Simulation summary

* AgCd7 (P-6m2): GGA-PBEsol rigidity modulus 26 GPa, Young's modulus 69 GPa
* Sc4O4SeS2 (Pc): r²SCAN rigidity modulus 47 GPa, Young's modulus 124 GPa
* Cs4BaV6O18 (cesium barium vanadium oxide) (No. 161): r2SCAN+U rigidity modulus 16 GPa, Young's modulus 42 GPa
* Zr3In2N (zirconium indium nitride) (No. 213): r²SCAN rigidity modulus 76 GPa, Young's modulus 193 GPa
* BaCaBr4 (barium calcium bromide) (No. 13): r2SCAN+rVV10 rigidity modulus 11 GPa, Young's modulus 28 GPa
* intermetallic Co3Ni8 (No. 12): GGA-PBEsol rigidity modulus 118 GPa, Young's modulus 302 GPa
* Ni7SbAs2 (I4/mmm): r2SCAN+rVV10 rigidity modulus 36 GPa, Young's modulus 101 GPa
* TlFeO3 (Pnma): r2SCAN+U rigidity modulus 72 GPa, Young's modulus 192 GPa
* AgBiOS (No. 129): r2SCAN+rVV10 rigidity modulus 38 GPa, Young's modulus 101 GPa
* Fe2P-type Pd2Ge: r2SCAN+rVV10 rigidity modulus 47 GPa, Young's modulus 129 GPa
* La4SbTe2 (I-42d): GGA-PBEsol rigidity modulus 34 GPa, Young's modulus 87 GPa
* HfTa3C2 (hafnium tantalum carbide) (No. 164): r²SCAN rigidity modulus 137 GPa, Young's modulus 344 GPa
* Cd(H2PO2)2 (C2/c): r2SCAN+D4 rigidity modulus 9 GPa, Young's modulus 24 GPa
* Y3Cu2Ga (P-3m1): r²SCAN rigidity modulus 36 GPa, Young's modulus 93 GPa
* VFe (Pm-3m): r²SCAN rigidity modulus 94 GPa, Young's modulus 221 GPa; vs measured: shear modulus 65.6 GPa (ultrasonic pulse-echo)
* Hf2PbC (hafnium lead carbide) (No. 194): r²SCAN rigidity modulus 82 GPa, Young's modulus 205 GPa